Computed values

formula	space group	functional	remark	V/N [A^3/atom]	experimental value
HfAu	P4/nmm	r2SCAN-L	-	19.6	-
rhombohedral CrBr3	-	optB88-vdW	-	26.7	volume = 25.74 Å³/atom (diffraction)
monoclinic CuCdSe2O6	P2_1/c	BLYP	it relaxed far from the starting structure	17.5	volume = 14.13 Å³/atom (293 K, diffraction)
tetragonal strontium gold silicide SrAuSi3	I4mm	GGA-PBEsol	-	19.0	-
L21 GaHfNi2	-	revPBE+D3	-	13.5	volume = 13.81 Å³/atom (diffraction)
ScRh3	Pm-3m	SCAN	-	14.6	volume = 14.93 Å³/atom (diffraction)
tetragonal nickel tantalum oxide NiTa2O6	P4_2/mnm	LDA	-	10.8	volume = 11.33 Å³/atom (diffraction)
orthorhombic InLaO3	-	LAK	-	14.5	volume = 13.97 Å³/atom (295 K, diffraction)